Crystal  Space group  System  Method  Calculated smallest direct gap [eV]  measured
Cl4 Mg1 Zn1  C2/m  isolated sheet, thickness of 2 layers  HSE06@PBE  6.063  -
chalcopyrite silver gallium sulfide  -  (110) surface plane, 14.0 Å thick film  PBE0@PBE  3.425  bulk AgGaS2 (chalcopyrite, I-42d): band gap 2.7 eV (298 K)
monoclinic HfO2  P21/c  (010) surface, 10.3 Å film  LDA  1.863  bulk HfO2 (monoclinic, P21/c): smallest direct gap 5.61 eV (powder, 300 K, diffuse reflectance)
magnesium acetylide (MgC2)  I4/mmm  (001) surface plane, 5.6 Å thick film  PBEsol  3.441  -
tin dioxide (SnO2)  P3_221  (0001) surface plane, 8.3 Å thick film  HSE06  3.410  SnO2 (P42/mnm): band gap 3.7 eV (n-type)
c-boron nitride  -  (110) surface plane, 9.0 Å thick film  PBE  2.698  BN (hexagonal (layered), P63/mmc): smallest direct gap 6.42 eV (film, 300 K, photocurrent excitation spectroscopy)
La2 S1 Se2  P-6m2  (11-20) surface plane, 9.3 Å thick film  PBE  1.263  -
4H-ZnS  P63mc  -  HSE06@PBE  3.449  band gap 3.85 eV (4H)
Cl1 I1 Na1 Rb1  P4mm  (110) surface plane, 6.5 Å thick film  HSE06@PBE  4.988  -
α-quartz silica  -  -  PBEsol  5.991  SiO2 (P42/mnm): optical gap 8.75 eV (single crystal, 290 K, optical absorption threshold)
Br1 Ge2 P1  Pmn2_1  -  HSE06@PBE  1.702  -
Mo1 Se1 Te1  P-3m1  -  LDA  1.320  -